{"compound": "Tb3Al", "space_group": "Pm-3m", "method": "PBE", "net magnetic moment [μB per atom]": 4.46}
{"compound": "rock-salt TiC", "observed": "shear modulus = 178 GPa (ceramic, 96% dense, pulse-echo ultrasonic), Young's modulus = 462 GPa (298 K), C11 = 500 GPa (NaCl structure), C12 = 113 GPa", "method": "PBE", "density of states within about 0.2 eV of the Fermi level [states/eV per atom]": 0.151, "mean Fermi velocity [10⁵ m/s]": 5.673, "shear modulus (Hill average) [GPa]": 180.1, "Young's modulus (Hill average) [GPa]": 435.7, "elastic constant C11 [GPa]": 512.1, "elastic constant C12 [GPa]": 119.0}
{"compound": "MgCl2", "system": "2D sheet", "method": "HSE06@PBE", "calculated smallest direct gap [eV]": 7.494}
{"compound": "Ti2Nb5", "space_group": "C2/m", "method": "PBE", "lattice constant a [Å]": 19.01, "lattice constant b [Å]": 4.631, "lattice constant c [Å]": 2.856, "density [g/cm³]": 7.438, "mean distance to the nearest neighbour [Å]": 2.817, "β of the conventional cell [°]": 95.75}
{"compound": "CdMgCl4", "system": "sheet, +3.2% biaxial strain in its plane", "method": "HSE06", "ionization potential [eV]": 8.99}
{"compound": "In2GaAlN4", "space_group": "Cm", "system": "uniaxial [100] strain of +0.75%", "method": "PET-OMat-S (machine-learned potential)", "energy relative to the unstrained cell [meV/atom]": 0.626, "uniaxial stress, positive in tension [GPa]": 1.975}
{"compound": "TiNbN2", "space_group": "P-6m2", "method": "PBE", "volume [Å³ per atom]": 10.4}
{"compound": "Nb2SnO6", "space_group": "P-3m1", "system": "at 4 GPa", "method": "r2SCAN", "lattice constant a [Å]": 3.604, "lattice constant c [Å]": 8.931, "density [g/cm³]": 6.621, "mean distance to the nearest neighbour [Å]": 2.054, "shortest distance from Sn to its first shell of neighbours [Å]": 2.376, "longest distance from Sn to its first shell of neighbours [Å]": 2.376}
{"compound": "Mn2FePd3", "space_group": "Cmmm", "method": "LDA", "longest distance from Fe to its first shell of neighbours [Å]": 2.675}
{"compound": "Zr6TiGeO16", "space_group": "C2", "system": "-1.2% biaxial strain in the (001) plane", "method": "r2SCAN", "hole mass (harmonic mean over directions) [m_e]": 2.426, "energy relative to the unstrained cell [meV/atom]": 2.623, "mean in-plane stress, positive in tension [GPa]": -3.018}
{"compound": "WSiC2", "space_group": "P3m1", "method": "PET-OMat-S (machine-learned potential)", "lowest optical phonon at the zone centre (negative if imaginary) [cm⁻¹]": 143.5}
{"compound": "Sc2CS", "space_group": "R3m", "method": "PBEsol", "mean electron effective mass [electron masses]": 1.53}
{"compound": "GaVO4", "space_group": "Cmmm", "method": "GW (G₀W₀@PBEsol)", "calculated smallest direct gap [eV]": 1.601}
{"compound": "ZnSiN2", "space_group": "R3m", "system": "uniaxial [11-20] strain of -0.75%", "method": "HSE06@PBE", "calculated band gap [eV]": 2.20}
{"compound": "L12 Ag3In", "system": "at 5 GPa", "method": "PBEsol", "remark": "doubtful", "density of states within about 0.2 eV of the Fermi level [states/eV per atom]": 0.281}
{"compound": "BaSrZr2O6", "space_group": "Imm2", "system": "-2% biaxial strain in the (010) plane", "method": "revPBE", "mean electron effective mass [electron masses]": 0.69}
{"compound": "PbTiO2S", "space_group": "P4/mmm", "method": "r2SCAN", "remark": "doubtful", "mean electron effective mass [electron masses]": 0.62}
{"compound": "Ga3NPAs", "space_group": "P3m1", "method": "LDA", "volume [Å³ per atom]": 17.4}
{"compound": "ordered MoSe1.5Te0.5", "space_group": "P3m1", "system": "+1% strain along the [11-20] axis, no transverse cell relaxation", "observed": "MoSe1.5Te0.5 (alloy, P63/mmc): optical gap = 1.42 eV (1 layer, photoluminescence peak)", "method": "HSE06@PBE", "calculated band gap [eV]": 1.00}
{"compound": "ordered In0.5Al0.5P", "space_group": "P-4m2", "system": "uniaxial [001] strain of +1.6%", "method": "PET-OMat-S+D3(BJ) (machine-learned potential)", "energy relative to the unstrained cell [meV/atom]": 1.175, "uniaxial stress, positive in tension [GPa]": 1.068}
{"compound": "In2Sc4GaN7", "space_group": "Imm2", "method": "revPBE", "remark": "doubtful: it includes the strain energy of another functional's geometry", "formation energy [eV per atom]": -0.82}
{"compound": "ScBa2TaO6", "space_group": "P4/mmm", "system": "P4/mmm order with 33% unlike pairs", "method": "MACE-MPA-0 (machine-learned potential)", "volume [Å³ per atom]": 14.5}
{"compound": "TiGeO4", "space_group": "R-3m", "method": "SCAN", "remark": "doubtful: it includes the strain energy of another functional's geometry", "formation energy [eV per atom]": -2.45}
{"compound": "In2GaN3", "space_group": "P-3m1", "system": "+2.25% biaxial strain in the (10-10) plane", "method": "PET-OMAD-S (machine-learned potential)", "remark": "without LO-TO splitting", "highest zone-center phonon frequency [cm⁻¹]": 523}